According to r2SCAN+rVV10, La8(CN2)11I2 (space group C2/m, #12) has a volume of 16.8 Å³ per atom.
At the GW (G0W0@HSE06) level, BaBiF6 (space group P-1, #2) shows a calculated band gap of 4.48 eV.
At the PBE level, W3Al (space group P4/mmm, #123) shows a density of 15.18 g/cm³, a cohesive energy of 7.02 eV/atom and a states at Fermi level of 0.87 per eV per atom.
According to r2SCAN+U, Tl2NiCrCl6 (space group P4/mmm) has a volume of 23.6 Å³ per atom.
At the r2SCAN+U+rVV10 level, ZnFeScO4 (space group R3m) shows an energy of formation of -2.47 eV per atom.
According to r2SCAN+U, Rb2MnI4 (space group P21/m, #11) has a calculated band gap of 3.82 eV.
At the r2SCAN+U level, Fe2P2O7 (space group C2/m, #12) shows a calculated least direct gap of 3.24 eV.
According to r2SCAN+rVV10, LiLaO2 (space group I41/amd, #141) has an energy of formation of -2.92 eV per atom.
According to r2SCAN+rVV10, KMn2SnO6 (space group Ama2, #40) has a bulk modulus of 62 GPa.
At the r2SCAN+D4 level, SiHF3 (space group Cmc21, #36) shows a density of 2.09 g/cm³ and an energy above competing phases of -5 meV/atom.
As measured, CuSbSe2 (Pnma) has a formation enthalpy of -98.4 kJ/mol (at 298 K, by electromotive force measurements). According to r2SCAN+rVV10, chalcostibite-type CuSbSe2 has an energy of formation of -0.25 eV per atom.
According to r2SCAN+rVV10, RbNb3O2N4 (space group Immm, #71) has a volume of 15.2 Å³ per atom.
According to r2SCANh, LiYBr2Cl2 (space group I-4) has a volume of 24.9 Å³ per atom.
According to PBE, MgGa3 (space group I4/mmm, #139) has a volume of 18.8 Å³ per atom.
According to r2SCAN+U, KCoMnF7 (space group Imma, #74) has an energy above competing phases of 25 meV/atom.
At the r2SCAN level, YbMnZnSb2 (space group P3m1) shows a volume of 25.3 Å³ per atom.